{"formula": "D022 NbNi3", "xc": "DFT-LDA", "density of states N(E) averaged over approximately EF ± 0.2 eV [states/eV per atom]": 0.396, "Fermi-surface average of vF [10⁵ m/s]": 4.203}
{"formula": "BN", "sg": "F-43m, No. 216", "case": "-1% biaxial strain in the (001) plane", "xc": "DFT-LDA", "electron effective mass [m₀]": 0.38}
{"formula": "β-Mg3As2", "sg": "P-3m1", "measured": "a = 4.26, c = 6.738 Å (hexagonal high-temperature modification); Mg3As2 (phase not stated): density = 3.148 g/cm³ (298 K, cubic)", "xc": "GGA-PBEsol", "density [g/cm^3]": 3.520, "mean distance to the closest neighbouring atom [Å]": 2.665, "lattice constant a [Å]": 4.261, "lattice parameter c [Å]": 6.684, "average distance from the As site to its 7 nearest neighbors [Å]": 2.753}
{"formula": "TaTi2C3", "sg": "P-3m1, No. 164", "case": "on the lattice of ZrTi2C3", "xc": "GGA-PBEsol", "resistivity ρ at 300 K [micro-ohm cm]": 20}
{"formula": "KRhO2", "sg": "R-3m, No. 166", "xc": "GGA-PBE", "theoretical band gap [eV]": 1.3}
{"formula": "ordered Mg0.5Zn0.5Ag", "sg": "Fm-3m, No. 225", "measured": "volume = 16.78 Å³/atom (diffraction)", "xc": "DFT-LDA", "mean atomic volume [Å^3/atom]": 16}
{"formula": "AlAs", "case": "+1.5% uniaxial strain along [110]", "measured": "unstrained AlAs (F-43m): longitudinal speed of sound = 5.7 km/s (approximate, derived from GaAs/AlAs superlattice line frequencies with elastic model, along growth axis, Raman folded acoustic phonons); unstrained AlAs (sphalerite, F-43m): Debye temperature = 417 K", "xc": "GGA-PBEsol", "aggregate compressional wave velocity VP [km s⁻¹]": 5.783, "isotropic aggregate VS [km s⁻¹]": 3.279, "elastic Debye temperature θD [K]": 381.4}
{"formula": "WC-type MoP", "case": "-1.5% uniaxial strain along [11-20]", "measured": "unstrained MoP (WC type, P-6m2): a = 3.23, c = 3.2 Å; unstrained MoP (hexagonal, P-6m2): density = 7.34 g/cm³ (298 K)", "xc": "GGA-PBEsol", "lattice constant a [Å]": 3.206, "lattice parameter c [Å]": 3.182, "density [g/cm^3]": 7.515, "mean distance to the closest neighbouring atom [Å]": 2.431, "d_min(Mo–first shell) [Å]": 2.431, "maximum distance from Mo to its first-shell neighbors [Å]": 2.439}
{"formula": "ordered Si0.5Ge0.5O2", "sg": "Cmmm, No. 65", "xc": "DFT-LDA", "theoretical band gap [eV]": 3.1}
{"formula": "AgAl6", "sg": "R-3, No. 148", "xc": "r²SCAN", "bulk modulus [GPa]": 94}
{"formula": "AgCuAl", "sg": "F-43m", "xc": "PET-OMAD-S (machine-learned potential)", "aggregate compressional wave velocity VP [km s⁻¹]": 3.992, "isotropic aggregate VS [km s⁻¹]": 1.145, "elastic Debye temperature θD [K]": 152.6}
{"formula": "Li2PdAl", "sg": "F-43m, No. 216", "measured": "volume = 13.72 Å³/atom (diffraction)", "xc": "GGA-PBEsol", "mean atomic volume [Å^3/atom]": 14}
{"formula": "CdTe", "case": "+1.5% biaxial strain in the (001) plane", "measured": "unstrained CdTe (F-43m): band gap = 1.47 eV (direct)", "xc": "B3PW91", "theoretical band gap [eV]": 1.7}
{"formula": "NaAg2", "sg": "Fd-3m, No. 227", "xc": "r²SCAN", "remark": "without LO-TO splitting", "highest-frequency Γ mode without LO–TO splitting [cm⁻¹]": 214}
{"formula": "marcasite-type RuP2", "sg": "Pnnm, No. 58", "measured": "volume = 14.42 Å³/atom (diffraction)", "xc": "DFT-LDA", "mean atomic volume [Å^3/atom]": 14}
{"formula": "antifluorite Na2S", "sg": "Fm-3m", "case": "at 2 GPa", "xc": "GW (G0W0 from PBE)", "theoretical band gap [eV]": 4.5}